DFT results

Q: What does PET-OMat-S (machine-learned potential) give for Ir₃RhAl₄ in Im3̄m, No. 229?
A: The cell volume per atom is 14 Å³/atom.

Task: estimate the DFT-PBEsol result for SRO in I4/mcm, No. 140.
Answer: a-axis lattice constant 5.483 Å, cell parameter along the c axis 7.911 Å, mass density 6.610 g cm⁻³, avg. NN distance rNN 2.085 Å, smallest first-neighbour distance of oxygen 1.973 Å and maximum first-shell O–neighbour separation r_max 1.978 Å
Experimentally, SrRuO3 (orthorhombic, Pnma) has a density of 6.484 g/cm³.

Task: estimate the AM05 result for Sr2TiMnO6 in P4/mmm (remark: not the ground state).
Answer: net magnetic moment μ 0.3 μ_B/atom

Task: estimate the DFT-PBE result for kesterite Ag₂ZnSiSe₄ (uniaxial [100] strain of -1%) (remark: doubtful).
Answer: orientationally averaged effective hole mass (harmonic average) 0.283 m_e

Task: estimate the LDA (VWN) result for TiSiO4 in P2/c.
Answer: calculated minimum direct band gap 2.707 eV

Task: estimate the r2SCAN+rVV10 result for HgZn₂PSb in P4mm, No. 99 (remark: doubtful).
Answer: electronic DOS in a window of about ±0.2 eV centered on the Fermi energy 0.326 states/eV per atom

Q: What does rigid-ion Morse (force field) give for SnSi3O8 in P3 (remark: without LO-TO splitting)?
A: The top zone-centre optical mode is 1082 cm-1.

Q: What does DFT-PBE give for Li₆ZnO₄ in P4₂/nmc, No. 137 (+1.5% equibiaxial strain in (001))?
A: The calculated minimum direct band gap is 3.462 eV.

Q: What does DFT-PBEsol give for ilmenite magnesium metastannate?
A: The calculated VBM–CBM gap is 2.5 eV.
In the lab, MgSnO3 (phase not stated) shows an optical gap of 3.38 eV (film, direct allowed, spray-deposited from 1:1 Mg:Sn solution, annealed at 500 C, Tauc plot).

Task: estimate the DFT-PBEsol result for tin dioxide in C222₁, No. 20 (remark: without LO-TO splitting).
Answer: top zone-centre optical mode 908 cm-1
Experiment gives SnO2 (rutile (cassiterite), P42/mnm) a highest zone-centre phonon of 773 cm⁻¹ (Raman).

Q: What does DFT-r2SCAN give for TaZrGe₂ in Cmmm, No. 65 (external pressure of 5 GPa)?
A: The cell volume per atom is 17 Å³/atom.

Q: What does HSE06@PBE give for vacancy-ordered double perovskite cesium hexachloroplatinate (+1.5% equibiaxial strain in (001))?
A: The calculated VBM–CBM gap is 3.4 eV.
In experiments on unstrained Cs2PtCl6 (Fm-3m), the optical gap is 2.16 eV (powder).